First-principles data

Task: estimate the PBEsol result for a neutral Mo vacancy (V_Mo) in MoMnCo2 in P4/mmm (32-atom supercell, referenced to the pure elements).
Answer: formation energy 3.00 eV

Task: estimate the PBEsol result for SrMg2Rh in R3m.
Answer: density of states within about 0.4 eV of the Fermi energy 0.497 states/eV per atom

When HfS2 (P-3m1) is measured, the band gap is 1.96 eV (1T octahedral layered).
Task: estimate the TM result for 1T-hafnium(IV) sulfide in P-3m1.
Answer: computed electronic band gap 1.12 eV

Q: What does HSE06 give for the (100) Ag2SiSe3 surface in Cmc21 (12.0 Å thick)?
A: The computed electronic band gap is 2.14 eV.

Task: estimate the r2SCAN result for the (001) surface of α-CsReO4 in I41/amd (14.7 Å film).
Answer: specific surface energy 0.15 J m-2

Task: estimate the PBEsol result for Ti10Zn8AlGa in I4/mmm.
Answer: heat of formation -0.27 eV atom⁻¹

Q: What does r2SCAN+rVV10 give for the (100) surface of Pb5Se2Te3 in Immm (8.9 Å film) (remark: doubtful: the cells may differ in a second way, such as a distortion that only some of them made, so their differences needn't come from the stated change)?
A: The CBM depth below vacuum is 3.72 eV.

Q: What does rVV10 give for a two-dimensional (2D) nanosheet of Bi5SbS3Te6 in Cm (layer count 1) (remark: doubtful)?
A: The IP is 5.32 eV.

Q: What does PBEsol give for Co2NiAl3 in Cmmm?
A: The atomic volume is 11.4 A^3/atom.

Task: estimate the r2SCAN result for the (100) Pt2AgGa2 surface in P4/mbm (7.4 Å thick).
Answer: nearest-neighbor distance averaged over all atoms 2.581 Å, distance between the top and bottom atomic planes of the slab 5.944 Å and min. internuclear distance 2.511 Å

Q: What does r2SCAN give for a neutral Sn vacancy (V_Sn) (6-fold site) in SrSn2Te3 in Pmc21 (supercell of 24 atoms)?
A: The computed largest energy gap near the Fermi level is 0.999 eV and the computed HOMO-LUMO gap is 0.000 eV.

Q: What does PET-OMAD-S (machine-learned potential) give for Mg2Hf2Pt4Sb3As in C2?
A: The S-wave velocity of the polycrystalline material is 1.979 km s⁻¹ and the θ_D from elastic constants is 241.5 K.